crystal; space group; system; method; remark; mean atomic volume [Å³/atom]; measured
inverse trirutile iron tellurate; -; FM spin arrangement; DFT (PBEsol); -; 9.8; Fe2TeO6 (P42/mnm): volume = 10.69 Å³/atom (diffraction)
Y2PtSnO6; R-3; -; DFT (PBE); -; 14.4; -
Al2PAs; P3m1, #156; P = 1 GPa; DFT (PBE); -; 21.9; -
Zn4AlVO8; P2/m, #10; uniaxially strained by +0.8% along [001]; DFT (PBE); -; 10.5; -
Ti3P-type Ta3Si; -; uniaxially strained by +1.6% along [001]; r2SCAN meta-GGA; -; 16.9; -
MgCdTe2; P4/mmm, #123; uniaxially strained by -0.5% along [001]; r2SCAN meta-GGA; -; 27.3; -
Ag (silver); Fm-3m, #225; uniaxially strained by +2% along [001]; PET-OMat-S (machine-learned potential); -; 17.9; unstrained Ag (Fm-3m): volume = 16.87 Å³/atom (diffraction)
TaNbO4; Cmmm, #65; P = 6 GPa; DFT (PBEsol); -; 11.4; -
Mo2ReS6; P3m1, #156; (0001)-plane biaxial strain: +3%; PBE+D3(BJ); -; 17.8; -
HfS2; P42/nmc; -; PW91; -; 20.5; -
IrRhCo2; R-3m, #166; -; DFT (PBEsol); -; 12.3; -
CoAuAl3; P3m1; +2% uniaxial strain along [0001]; EAM (force field); -; 17.0; -
NaMo3O9; P6/mmm, #191; -; DFT (PBE); -; 14.1; -
CsLiCu2Cl6; I-4m2, #119; P = 1.5 GPa; DFT (PBEsol); -; 21.5; -
Hf2Cr3N5; I4/mmm; -; PET-OMat-S (machine-learned potential); not the ground state; 10.3; -
4H-germanium; -; (10-10)-plane biaxial strain: +2.25%; MS2; -; 23.8; unstrained Ge (Fd-3m): volume = 22.64 Å³/atom (298 K, diffraction)
Li2Fe2CS; P4mm; -; MACE-MPA-0 (machine-learned potential); -; 12.5; -
LuScTa2O8; C2, #5; (001)-plane biaxial strain: -1%; DFT (PBE); -; 11.6; -
Ge2SiN4; P21/m, #11; (001)-plane biaxial strain: +0.75%; SevenNet-l3i5 (machine-learned potential); -; 12.1; -
Ga3AlO6; Cm; -1.5% biaxial strain in the (001) plane; DFT-LDA; -; 9.8; -
MnCoW2O8; P2, #3; uniaxially strained by -0.75% along [001]; CHGNet 0.3.0 (machine-learned potential); -; 11.8; -
C15 ScAl2; -; -; DFT (PBEsol); -; 17.8; -
MnCo4Ni11Al4; P4/mmm; -; DFT (PBE); -; 11.3; -
PbSrFeBiO6; F-43m, #216; P = 9 GPa; DFT (PBEsol); not the ground state; 12.6; -